Calculated properties

1. Ni2TiIn [Fm-3m]: MS2 cell length a 6.045 Å; vs measured: a = 6.099 Å (Cu2MnAl type)
2. chalcopyrite copper aluminum disulfide [#122]: DFT (PBE) calculated band gap Eg 1.65 eV; vs measured: band gap 3.5 eV (optical absorption and thermoreflectance)
3. C15 Fe2Lu [#227]: LAK cell length a 7.445 Å; vs measured: a = 7.218 Å (MgCu2 type)
4. barite-type lead sulfate: DFT (PBEsol) calculated band gap Eg 4.06 eV
5. cubic boron antimonide [#216]: rev-vdW-DF2 E_f 0.37 eV/atom
6. B2 nitinol: r2SCAN-L m_spin(Ti) 0.00 μB, m_spin(Ni) 0.00 μB
7. C15 Ir2Sc: r2SCAN+D4 V/N 16.5 Å³ per atom; vs measured: volume 16.53 Å³/atom (diffraction)
8. cubic aluminum antimonide, geometry: r2SCAN-rVV10: r2SCAN with spin-orbit coupling, by independent particles and with the shift to HSE06's gap, at long wavelengths n 3.15, linear birefringence 0.000; vs measured: refractive index 3.4 (zincblende, at 785 nm)
9. hcp dysprosium [#194]: DFT (PBEsol) longitudinal wave velocity vl 2.93 km s⁻¹, speed of sound (shear) 1.70 km s⁻¹, θ_Debye 181 K; vs measured: longitudinal speed of sound 2960 m/s (hcp, 293 K), transverse speed of sound 1720 m/s, Debye temperature 183 K (single crystal, from elastic constants, sound velocity)
10. lanthanum hafnate pyrochlore: AM05 (remark: without LO-TO splitting) highest optical phonon frequency at Γ 753 cm-1; vs measured: highest zone-centre phonon 755 cm⁻¹ (pyrochlore, powder, highest Raman-active mode, F2g, Raman spectroscopy)
11. cubic niobium nitride [#225]: HSE06+D3 C33 862 GPa, C44 96.3 GPa, C66 96.3 GPa; vs measured: C44 117 GPa (295 K, neutron scattering)
12. cubic cesium tellurium iodide [#225], geometry: r2SCAN-rVV10: GLLB-SC calculated minimum direct band gap 2.52 eV